DFT results

Ga3As2Sb [I-4m2] by PBE+D3 → volume 25.6 Å³/atom
zirconium tantalum tungsten carbide (ZrTaWC3) [P3m1] by PET-MAD-S 1.6 (machine-learned potential) → volume 11.4 Å³/atom
bismuth thallium selenide (BiTlSe2) [R-3m] by PET-OMat-S (machine-learned potential) → volume 30.7 Å³/atom
LiAsO3 [R-3c] by GGA-PBEsol → volume 11.0 Å³/atom; vs measured: LiAsO3 (R-3): volume 9.48 Å³/atom (diffraction)
lithium aluminum gallium oxide (Li4AlGa3O8) [P1] by PET-OMAD-S+D3(BJ) (machine-learned potential) → volume 10.3 Å³/atom
BaSrMoWO8 [I-4] by BLYP → volume 16.9 Å³/atom
ordered InSb0.2As0.8 [R3m] by r²SCAN → volume 29.8 Å³/atom
Ag2ZnGeS4 [I-4], -0.75% (001) biaxial strain by PET-OMat-S (machine-learned potential) → volume 22.0 Å³/atom